DFT results

Compound	Symmetry	System	Method	Volume [Å³/atom]	expt.
monoclinic NbPt₂S₆ (niobium platinum sulfide)	C2/m	-	PBE+D3(BJ)	19	-
orthorhombic Co₂SiGe	Pmc2₁	-	PBEsol	12	-
rock-salt potassium fluoride	-	+0.8% biaxial strain parallel to (001)	PBEsol+D3(BJ)	18	unstrained KF (Fm-3m): volume 19.11 Å³/atom (diffraction)
rhombohedral Li₄AgF₅ (lithium silver fluoride)	R3̄m	-	PET-MAD-S 1.6 (machine-learned potential)	9	-
cubic Mg₃GaAs (magnesium gallium arsenide)	Pm3̄m	-	r2SCAN	24	-
trigonal Re₂Pt₂SeTe₇	P3m1	-	r2SCAN+rVV10	25	-
trigonal Zn₅PbSe₃Te₃	P3m1	-	WC	28	-
hexagonal LaIr₅ intermetallic	P6/mmm	-	PW91	18	volume 17.63 Å³/atom (diffraction)